Simulation summary

| Crystal | Symmetry | Case | Theory | Result | experiment |
|---|---|---|---|---|---|
| NiHf2S4 | #12 | - | Boltzmann transport at a constant relaxation time (r²SCAN's bands fitted to HSE06's, with spin-orbit coupling) | Seebeck coefficient without doping at 300 K -20 μV/K; conductivity mass with 10²⁰ electrons per cm³ at 300 K 0.29 mₑ; Seebeck coefficient with 10²⁰ electrons per cm³ at 300 K from the bands alone -26 μV/K; conductivity mass with 10²⁰ holes per cm³ at 300 K 0.30 mₑ; Seebeck coefficient with 10²⁰ holes per cm³ at 300 K from the bands alone -9 μV/K; complexity factor with 10²⁰ electrons per cm³ at 300 K 8.6 | - |
| Li2BaTb3ScTe6 | #160 | - | r²SCAN | density 6.34 g/cm³; energy above competing phases 58 meV/atom; states at Fermi level 0.39 per eV per atom | - |
| Rb2AlOHF5 | #3 | - | r²SCAN+rVV10 | shear modulus 20 GPa; Young's modulus 51 GPa | - |
| HfSnGeO6 | #102 | - | r²SCAN | shear modulus 114 GPa; Young's modulus 294 GPa | - |
| BeGaNS | #156 | - | HSE | least vertical distance from the electrons' band to the next, near its edge, in HSE06, up to 5 eV 1.39 eV | - |
| Cu3Sc7Ge4W12S42 | #1 | - | r²SCAN | magnetic moment 0.0 μB/atom | - |
| YMgAu2 | #225 | - | r²SCAN, with independent particles | film's extinction coefficient k at 193 nm 1.62; film's refractive index n at 193 nm 1.52 | - |
| Ba4AgHgGeAs(312) slab | #123 | - | r²SCAN+rVV10 | work function 2.4 eV | - |
| NiSnO3 | #161 | - | r²SCAN+U | computed band gap 2.0 eV | - |
| SrCa2GeS4 | Cm | wavelength: 580, thickness: 500, diameter: 5, bias: 0, gap: HSE06, bands: semilocal | HSE06, with r²SCAN's spin-orbit correction | computed band gap in the photodiode 1.72 eV | - |
| chalcopyrite AgGaTe2 | - | temperature: 300 | r²SCAN+rVV10 | lattice thermal conductivity along c at 300 K by the Boltzmann equation in r2SCAN 1.52 W/(m K) | thermal conductivity 1 W/(m K) (chalcopyrite, 300 K) |
| PdCu3Be4(116) slab | #139 | - | r²SCAN | surface energy 2.0 J/m2 | - |
| TiWN2 | #123 | - | r²SCAN | width of the hyperbolic range of photon energy 0.00 eV; chroma C* 7; lightness L* 95; redness a* -1; yellowness b* 6; least plasma energy over polarisations 8.32 eV | - |
| VO2F | #9 | - | HSE | computed least direct gap 3.32 eV | - |
| SiCF8 | P-43m | - | the Bethe-Salpeter equation for an X-ray absorption spectrum (on r²SCAN's bands) | cross-section at the first peak of the C K edge by the Bethe-Salpeter equation 35.6 Mb | - |
| W2ReC3 | P-62c | - | GGA-PBEsol | magnetic moment 0.0 μB/atom | - |
| YPtSbO6 | #149 | temperature: 300 | Boltzmann equation in PET-MAD, on a structure that the potential relaxed and DFT didn't | mean lattice thermal conductivity at 300 K by the Boltzmann equation in a learned potential 12.46 W/(m K); lattice thermal conductivity in its best direction at 300 K by the Boltzmann equation in a learned potential 14.31 W/(m K); lattice thermal conductivity in its worst direction at 300 K by the Boltzmann equation in a learned potential 8.78 W/(m K); ratio of the best direction's lattice thermal conductivity to the worst's at 300 K by the Boltzmann equation in a learned potential 1.63; mean lattice thermal conductivity with one isotope of each element at 300 K by the Boltzmann equation in a learned potential 12.51 W/(m K); mean width of the phonons, as a share of their frequency, at 300 K by the Boltzmann equation in a learned potential 0.71 % | - |
| C11H9BN2F4 | #1 | - | r²SCAN+rVV10 | density 1.61 g/cm³; energy above competing phases 514 meV/atom; cohesive energy 4.92 eV/atom | - |
| Lu2NiP2 | P63/mmc | - | r²SCAN | volume 18 Å³/atom | - |
| VTc | #221 | - | r²SCAN | volume 14 Å³/atom | volume 13.77 Å³/atom (diffraction) |
| Ga2BP3N8 | R3 | - | first-order quasi-harmonic phonons in HSE06 (with r²SCAN's k-mesh correction) | volume at 300 K with vibrations by HSE06 10.06 Å³ per atom; share of the positive part of the expansion at 300 K that modes with a negative Grüneisen parameter cancel, by HSE06 3 %; thermal expansion along a at 300 K by HSE06 1.5 10⁻⁶/K; thermal expansion along b at 300 K by HSE06 1.5 10⁻⁶/K; thermal expansion along c at 300 K by HSE06 2.6 10⁻⁶/K; lowest thermal expansion in any direction at 300 K by HSE06 1.5 10⁻⁶/K | - |
| CdAsP | I212121 | - | HSE | computed band gap 1.2 eV | - |
| ordered MgSe0.2S0.8 | #139 | - | r²SCAN | shear modulus 55 GPa; Young's modulus 132 GPa | - |
| Sc2Be2Se | #187 | - | GGA-PBEsol | density 3.83 g/cm³; energy above competing phases 82 meV/atom; states at Fermi level 0.57 per eV per atom | - |